Calculated properties

ordered Al1.5Ga0.5O3 (R3) ((0001) biaxial strain, ε∥ = +2%, ε⊥ = 0) was studied in GGA-PBEsol, where its calculated minimum vertical band gap equals 4.300 eV. Experiment gives Al1.5Ga0.5O3 (alloy, R-3c) a band gap of 7.88 eV (film, XPS energy-loss onset).

CaCN2 (R-3m) ((0001) in-plane biaxial strain of +0.5%) was studied in PBE0@PBE, where its calculated minimum vertical band gap equals 6.380 eV.

Within PBE+D3, AlInO3 (R3c) is found to have a calculated minimum vertical band gap of 2.681 eV.

ordered Ge0.25Si0.75O2 (P2/m) was studied in GGA-PBEsol, where its calculated minimum vertical band gap equals 3.838 eV.

CdSn3Mg2O6 (P4mm) was studied in HSE06@PBE, where its calculated minimum vertical band gap equals 2.039 eV.

Within DFT-LDA, CuAu-ordered Ga0.5Al0.5N ((110) in-plane biaxial strain of +1.5%) is found to have a calculated minimum vertical band gap of 2.677 eV.

HfO2 (P42/mnm) (in the RuO2 lattice) was studied in AM05, where its calculated minimum vertical band gap equals 4.613 eV. In experiments on unstrained HfO2 (phase not stated), the smallest direct gap is 5.9 eV.

Within HSE06@PBE, CdZnGeO4 (Pmc21) is found to have a calculated minimum vertical band gap of 2.640 eV.

Within HSE06@PBE, ordered Mg0.25Cd0.75S0.5Se0.5 (P3m1) is found to have a calculated minimum vertical band gap of 1.905 eV.

wurtzite BeSe ((0001) in-plane biaxial strain of -3%) was studied in GGA-PBE, where its calculated minimum vertical band gap equals 3.943 eV. Experiment gives unstrained BeSe (zincblende, F-43m) a smallest direct gap of 5.5 eV (direct gap at zone centre).

Within PBE0@PBE, B6N5As (R32) is found to have a calculated minimum vertical band gap of 3.168 eV.

ordered In0.5Ga0.5N (P-4m2) was studied in DFT-LDA, where its calculated minimum vertical band gap equals 0.445 eV. Experimentally, In0.5Ga0.5N (alloy, wurtzite, P63mc) has a band gap of 1.75 eV (film, 295 K, optical absorption).